{"compound": "Tl2TeBr6", "space_group": "P4/mnc, no. 128", "method": "r2SCAN0", "computed minimum direct energy gap [eV]": 3.75, "measured": "optical gap = 2.06 eV (optical)"}
{"compound": "CdSc2S4", "space_group": "Fd-3m, no. 227", "system": "r²SCAN-relaxed geometry", "method": "LC-ωPBE", "computed minimum direct energy gap [eV]": 6.77, "measured": "band gap = 2.3 eV (spinel)"}
{"compound": "beryllonite (NaBePO4)", "space_group": "P21/c", "method": "r2SCAN+D3", "computed minimum direct energy gap [eV]": 6.65}
{"compound": "orthorhombic yttrium trifluoride", "space_group": "Pnma, no. 62", "method": "B3LYP", "computed minimum direct energy gap [eV]": 10.11}
{"compound": "orthorhombic lithium indium sulfide", "system": "r²SCAN-relaxed geometry", "method": "r2SCAN with spin-orbit coupling", "computed minimum direct energy gap [eV]": 2.74, "measured": "band gap = 3.6 eV"}
{"compound": "perovskite rubidium manganese trifluoride", "space_group": "Pm-3m, no. 221", "method": "PBE", "computed minimum direct energy gap [eV]": 2.97}
{"compound": "O3-LiVO2", "method": "r2SCAN+D4", "computed minimum direct energy gap [eV]": 0.68}
{"compound": "B-type samaria", "system": "r²SCAN-relaxed geometry", "method": "B3LYP", "remark": "4f levels left out", "computed minimum direct energy gap [eV]": 5.80, "measured": "Sm2O3 (B-form, C2/m): optical gap = 5.04 eV (film, 298 K, UV absorption edge)"}
{"compound": "AuSe (gold monoselenide)", "space_group": "C2/m, no. 12", "method": "SCAN", "computed minimum direct energy gap [eV]": 1.31}
{"compound": "Ba3Tb2P4S16", "space_group": "Pbcn, no. 60", "system": "r²SCAN-relaxed geometry", "method": "an optimally tuned hybrid", "remark": "4f levels left out", "computed minimum direct energy gap [eV]": 4.24}
{"compound": "chalcopyrite silver aluminium sulfide", "method": "PBE0", "computed minimum direct energy gap [eV]": 3.85, "measured": "band gap = 3.13 eV (single crystal, room-temperature gap)"}
{"compound": "SrMgF4 (strontium magnesium fluoride)", "space_group": "P21, no. 4", "method": "r2SCAN+D3", "computed minimum direct energy gap [eV]": 7.77}
{"compound": "ilmenite-type sodium bismuthate(V)", "system": "r²SCAN-relaxed geometry", "method": "G0W0@HSE06", "computed minimum direct energy gap [eV]": 3.61}
{"compound": "scheelite-type PbWO4", "space_group": "I41/a", "system": "on the r2SCAN structure", "method": "G0W0@r2SCAN, plus r2SCAN's shift by spin-orbit coupling", "computed minimum direct energy gap [eV]": 4.93, "measured": "band gap = 4.7 eV (thermoluminescence and photocurrent)"}
{"compound": "O3-LCO", "method": "r2SCAN+rVV10", "computed minimum direct energy gap [eV]": 1.96}
{"compound": "antifluorite disodium oxide", "method": "r2SCAN0", "computed minimum direct energy gap [eV]": 4.65}
{"compound": "α-BiB3O6", "space_group": "C2", "method": "r2SCAN+D4", "computed minimum direct energy gap [eV]": 4.85}
{"compound": "Pb3(B3O7)(NO3)", "space_group": "Pnma, no. 62", "method": "PBE0", "computed minimum direct energy gap [eV]": 5.30}
{"compound": "γ-CsPbI3", "space_group": "Pnma", "system": "on the r2SCAN+rVV10 structure", "method": "HSE06", "computed minimum direct energy gap [eV]": 2.31}
{"compound": "YAG (yttrium aluminum garnet)", "space_group": "Ia-3d, no. 230", "method": "revTPSS", "computed minimum direct energy gap [eV]": 4.56, "measured": "optical gap = 6.5 eV (295 K, absorption onset)"}
{"compound": "BaZnOS (barium zinc oxysulfide)", "space_group": "Cmcm, no. 63", "system": "r²SCAN-relaxed geometry", "method": "evGW0", "computed minimum direct energy gap [eV]": 4.43}
{"compound": "baddeleyite (zirconium dioxide)", "method": "vdW-DF3-opt2", "computed minimum direct energy gap [eV]": 3.65, "measured": "smallest direct gap = 5.3 eV (monoclinic, electron energy loss spectroscopy)"}
{"compound": "CdI2-type germanium diiodide", "space_group": "P-3m1, no. 164", "method": "r2SCANh", "computed minimum direct energy gap [eV]": 2.87, "measured": "band gap = 2.59 eV (optical measurement)"}
{"compound": "rutile magnesium fluoride", "system": "r²SCAN-relaxed geometry", "method": "G0W0@r2SCAN", "computed minimum direct energy gap [eV]": 12.49, "measured": "band gap = 12.0 eV"}